1. stannite CZTSe, +1% biaxial strain in the (110) plane: PBEsol (remark: without LO-TO splitting) ω_max(Γ) 220 cm⁻¹ [lab value: unstrained Cu2ZnSnSe4 (I-4): highest zone-centre phonon 236 cm⁻¹ (powder, Raman)]
2. PbSi3C6 (#8), at 10 GPa: PET-OMat-S (machine-learned potential) (remark: without LO-TO splitting) ω_max(Γ) 1078 cm⁻¹
3. MgLu2Zn (P4/mmm), on the lattice of MgLa2Zn: vdW-DF2 (remark: without LO-TO splitting) ω_max(Γ) 136 cm⁻¹
4. Ba2CaLaSb2 (#115), on the lattice of Ba2CaScSb2: HISS (remark: without LO-TO splitting) ω_max(Γ) 182 cm⁻¹
5. Rb2Ag2ThO4 (#12), on the lattice of Rb2Na2ThO4: r2SCAN+D4 (remark: without LO-TO splitting) ω_max(Γ) 545 cm⁻¹
6. Ba3Sr3O2Se4 (C2): MACE-MPA-0+D3(BJ) (machine-learned potential) (remark: without LO-TO splitting) ω_max(Γ) 248 cm⁻¹
7. Ga2CO (#166): r²SCAN (remark: without LO-TO splitting) ω_max(Γ) 640 cm⁻¹
8. Mo2WAl9 (#69): PET-OMAD-S (machine-learned potential) (remark: without LO-TO splitting) ω_max(Γ) 401 cm⁻¹
9. Bi4O2S2TeSe (Cm): r2SCAN+D3(BJ) (remark: without LO-TO splitting) ω_max(Γ) 544 cm⁻¹
10. ZnGaAlS2O2 (C2), +2% biaxial strain in the (001) plane: MACE-MPA-0 (machine-learned potential) (remark: without LO-TO splitting) ω_max(Γ) 652 cm⁻¹
11. Hf2Ti2O (#164): PBEsol (remark: without LO-TO splitting) ω_max(Γ) 458 cm⁻¹
12. TaNbAsBi (Pmm2): PBEsol (remark: without LO-TO splitting) ω_max(Γ) 251 cm⁻¹
13. NiAuIn4 (P4/mmm): PBEsol (remark: without LO-TO splitting) ω_max(Γ) 187 cm⁻¹
14. BaHfSb2 (#166): PET-OMat-S (machine-learned potential) (remark: without LO-TO splitting) ω_max(Γ) 136 cm⁻¹
15. Nb2V3Al (#166): HSE06 (remark: without LO-TO splitting) ω_max(Γ) 452 cm⁻¹
16. HgZnTe2 (#122), at 4.5 GPa: LDA (remark: without LO-TO splitting) ω_max(Γ) 236 cm⁻¹